fluorite-type PtGa2 (#225) by DFT (PBE) => average volume per atom 18.2 Å3/atom; vs experimental value: volume 17.21 Å³/atom (diffraction)
rhombohedral bismuth ferrite, +3.6% isotropic strain within the (0001) plane by PET-OMat-S (machine-learned potential) => average volume per atom 13.6 Å3/atom; vs experimental value: unstrained BiFeO3 (R3c): volume 12.40 Å³/atom (10 K, diffraction)
CuGa2SiN4 (#187), +1.5% isotropic strain within the (0001) plane by MACE-MPA-0 (machine-learned potential) => average volume per atom 10.7 Å3/atom
Ag3NiAl4 (#146) by EAM (force field) => average volume per atom 16.8 Å3/atom
BC8 tin by DFT (PBE) => average volume per atom 33.0 Å3/atom; vs experimental value: Sn (I41/amd): volume 27.05 Å³/atom (diffraction)
Hf2TiN3 (#164) by DFT (PBE) => average volume per atom 11.0 Å3/atom
Ba2OI2 (#72), -0.75% isotropic strain within the (001) plane by DFT (PBE) => average volume per atom 37.0 Å3/atom
CuZn2ScSe4 (#121), -1% isotropic strain within the (001) plane by DFT (PBE) => average volume per atom 23.9 Å3/atom
α-lead(II) oxide (#129) by rev-vdW-DF2 => average volume per atom 20.5 Å3/atom; vs experimental value: volume 19.84 Å³/atom (diffraction)
barium titanate (BaTiO3) (#38), -0.75% isotropic strain within the (010) plane by rigid-ion Morse (force field) (remark: doubtful) => average volume per atom 12.7 Å3/atom; vs experimental value: unstrained BaTiO3 (Amm2): volume 12.87 Å³/atom (diffraction)
HfGeSi4N8 (#6) by DFT (PBEsol) => average volume per atom 11.7 Å3/atom
potassium (K) (#229), at 1 GPa by DFT (PBE) => average volume per atom 60.8 Å3/atom; vs experimental value: K (Im-3m) at ambient pressure: volume 71.77 Å³/atom (66 K, diffraction)
Hf3V3Al6C10 (#164) by DFT (PBEsol) => average volume per atom 10.8 Å3/atom
TaNbRu5Pt (#25), -3% isotropic strain within the (001) plane by MACE-MPA-0 (machine-learned potential) => average volume per atom 14.7 Å3/atom
Ga2AlPAs2 (#156) by PW91 => average volume per atom 22.7 Å3/atom
NbVO4 (#65), under uniaxial strain of +0.75% in the [001] direction by MACE-MPA-0 (machine-learned potential) => average volume per atom 11.7 Å3/atom